Rb$_3$FeO$_4$ (I4/mmm) by r²SCAN → largest on-site spin moment 3.061 μB
Sb$_8$Se$_5$STe$_6$ (Cm), +1.5% uniaxial deformation along [100] by r2SCAN+D3(BJ) → calculated electronic band gap 0.53 eV
LiRhSi$_2$ (P4/nmm) by GGA-PBEsol (remark: without LO-TO splitting) → ω$_{max}$(Γ) 466 cm^-1
BaAs$_2$H$_8$ (C2/m) by TASK → calculated lowest direct band-gap energy E$_{dir}$ 3.078 eV
TaMo2W3Al2 (C2), -1.5% biaxial strain in the (001) plane, other dimensions held by r²SCAN → DOS near E$_F$ (about ±0.2 eV) 0.280 states/eV per atom, energy relative to the unstrained structure 14.46 meV atom⁻¹, ⟨σ$_∥$⟩ (tension positive) -9.930 GPa
K$_2$Se$_5$ (potassium pentaselenide) (C2/m) by r²SCAN → E$_f$ -0.69 eV per atom
ordered In$_{0.75}$Ga$_{0.25}$P (Amm2), +0.75% (001) biaxial strain by PET-OMat-S (machine-learned potential) → energy relative to the unstrained structure 0.778 meV atom⁻¹, ⟨σ$_∥$⟩ (tension positive) 0.660 GPa
SrMgZnSi2 (P42/mmc) by GGA-PBEsol → DOS near E$_F$ (about ±0.2 eV) 0.318 states/eV per atom, Hill shear modulus 39.41 GPa, modulus of elasticity (Hill average) 97.32 GPa, elastic stiffness c11 115.7 GPa, elastic stiffness c12 25.74 GPa, elastic stiffness c13 39.38 GPa
Hf$_2$C (P$\bar{3}$m1), at the lattice parameters of Ta$_2$C by AM05 → DOS near E$_F$ (about ±0.2 eV) 0.537 states/eV per atom, mean magnitude of the group velocity on the Fermi surface 3.613 10⁵ m/s
SmIr3B (Pm-3m), +1.5% biaxial strain in the (001) plane by GGA-PBEsol → magnetization M 1.01 Bohr magnetons per atom
In4GaP4As (R3m), on the lattice of In4GaP4Sb by HSE → calculated lowest direct band-gap energy E$_{dir}$ 0.675 eV
GaS (gallium(II) sulfide) (R$\bar{3}$m), -1% (10$\bar{1}$0) biaxial strain by LDA → calculated electronic band gap 1.48 eV; vs observed: GaS (3-layer polytype, R-3m): band gap = 2.55 eV (film, room-temperature photoluminescence)
ordered Sn$_{0.5}$Ge$_{0.5}$C$_2$ (P3m1) by LDA → V/N 10.5 A^3/atom
Na$_3$ClI$_2$ (Imm2) by N12-SX → calculated lowest direct band-gap energy E$_{dir}$ 4.586 eV
SiAs (silicon arsenide) (Pnnm), under 8 GPa by HSEsol → calculated electronic band gap 0.00 eV; vs observed: SiAs (C2/m) at ambient pressure: band gap = 1.45 eV (powder, diffuse reflectance)
ordered In$_{0.8}$Ga$_{0.2}$As (R$\bar{3}$m) by r²SCAN → calculated electronic band gap 0.00 eV; vs observed: In0.8Ga0.2As (alloy, zinc blende, F-43m): band gap = 0.55 eV (film, 77 K, photoluminescence)
V$_3$Cr$_3$Ge$_2$ (R32) by r²SCAN → DOS near E$_F$ (about ±0.2 eV) 0.454 states/eV per atom
BaPb$_2$GaO$_4$F (I4/mcm) by r²SCAN → CBM effective mass 0.33 m0
Cu$_2$WSe$_5$ (C2/m) by optB88-vdW → DOS near E$_F$ (about ±0.4 eV) 0.469 states/eV per atom
Cr$_2$ZnN (P6$_3$/mmc) by PET-OMat-S (machine-learned potential) (remark: doubtful: it relaxed to a cell whose proportions differ from the given one's by over 8%) → elastic stiffness c44 86.77 GPa, ν$_H$ 0.252, polycrystalline longitudinal sound velocity 5.843 km s⁻¹, polycrystalline transverse sound velocity 3.363 km s⁻¹, Debye temperature Θ$_D$ from the average sound velocity 496.9 K
KBrCl$_6$ (C2/m), shear strain of +3% between the [100] and [010] directions by PET-MAD-S 1.6 (machine-learned potential) → energy relative to the unstrained structure 0.284 meV atom⁻¹, τ$_{shear}$ 0.090 GPa
Mn$_5$Ga$_2$Ge (I$\bar{4}$m2) by HSE (remark: not the ground state) → V/N 16.5 A^3/atom
Zn$_6$S$_3$Se$_2$Te (R3m), shear strain of +3% between the [0001] and [1$\bar{1}$00] directions by Stillinger-Weber (force field) → energy relative to the unstrained structure 1.828 meV atom⁻¹, τ$_{shear}$ 0.878 GPa
Co$_2$FeSi (Pm$\bar{3}$m) by GGA-PBEsol → magnetization M 1.18 Bohr magnetons per atom; vs observed: Co2FeSi (L2_1 Heusler, Fm-3m): saturation moment per atom = 1.492 μB (5 K, SQUID magnetometry)
Sn$_4$C$_2$TeSe (P$\bar{6}$m2) by N12 (remark: doubtful: it relaxed to a cell whose proportions differ from the given one's by over 8%) → V/N 19.4 A^3/atom
LiGaS$_2$ (lithium thiogallate) (P$\bar{4}$m2) by r²SCAN → V/N 19.7 A^3/atom; vs observed: LiGaS2 (Pna21): volume = 19.90 Å³/atom (diffraction)
ordered In$_{0.625}$Ga$_{0.375}$As (C2/m) by GGA-PBEsol → V/N 21.1 A^3/atom
YScAlN$_3$ (Imm2) by GGA-PBEsol → E$_f$ -1.59 eV per atom
BaAg$_2$SnSe$_4$ (P$\bar{4}$2c) by GGA-PBEsol → V/N 26.5 A^3/atom; vs observed: BaAg2SnSe4 (I222): volume = 27.81 Å³/atom (298 K, diffraction)
Pt$_2$CoAl$_3$ (P4/mmm) by GGA-PBEsol → E$_f$ -0.83 eV per atom
FeAlSn (I4mm) by r²SCAN → D$_{calc}$ 7.224 g/cm³, average nearest-neighbour interatomic distance 2.618 angstrom, unit-cell edge length a 3.298 angstrom, cell length c 8.516 angstrom, ⟨d⟩ from the Sn site to its 10 NNs 2.781 angstrom
InGaS$_3$ (P6$_1$), -1.5% uniaxial deformation along [0001] by HSE → mean transverse strain ε$_{trans}$ 0.463 %